Simulation summary

- BaSrZr2O6 in Amm2, +1.5% biaxial strain in the (010) plane: WC calculated VBM–CBM gap 3.1 eV
- Mg1 S4 Zn3 in R3m: DFT-PBEsol calculated VBM–CBM gap 2.2 eV; vs experiment: Zn0.75Mg0.25S (alloy, P63mc): band gap = 3.95 eV (film, 300 K, optical transmission)
- K2ScTa2O8 in P4/mmm: DFT-r2SCAN (remark: doubtful: it includes the strain energy of another functional's geometry) enthalpy of formation -2.5 eV/atom
- Ba1 O6 Sr1 Ti2 in I4mm, under biaxial strain of -2.4% in the (001) plane: GLLB-SC calculated VBM–CBM gap 3.9 eV; vs experiment: Ba0.5Sr0.5TiO3 (alloy, Pm-3m): optical gap = 3.2 eV (film, spin-coated at 8000 rpm on Si(100), annealed 850 C, reflectance Tauc plot)
- Cs1 Pt2 Se3 in R-3m: HSE06@PBE calculated minimum direct band gap 1.777 eV
- Cd1 Hg1 Se2 in R3m: PBE+D3+SOC average volume per atom 28 Å3/atom
- Fe2 Pd1 Zn1 in P4/mmm: DFT-r2SCAN (remark: not the ground state) magnetization M 0.0 μB/atom
- 18H-SiC, under biaxial strain of +2% in the (11-20) plane: DFT-PBEsol perpendicular strain ε⊥ along the (11-20) normal -0.597 %
- S7 Se1 Zr4 in R3m: DFT-PBE average volume per atom 24 Å3/atom
- La1 Pt1 in Cmcm, cell parameters taken from LaAu: DFT-r2SCAN electronic density of states near the Fermi level (within about 0.2 eV) 0.743 states/eV per atom, average electron speed at the Fermi level 5.418 10⁵ m/s
- K2BaMgP2O8 in P-3m1: DFT-PBEsol average volume per atom 13 Å3/atom
- Hf2 K1 La1 O6 in Fm-3m: DFT-r2SCAN enthalpy of formation -3.4 eV/atom